DFT results

As measured, GeTe (R3m) has a bulk modulus of 38.7 GPa (rhombohedral, ceramic, 300 K, derived from ultrasonic sound velocities). According to PBE0, Reuss's bound, as under hydrostatic pressure, α-GeTe (space group R3m) has a bulk modulus of 30 GPa.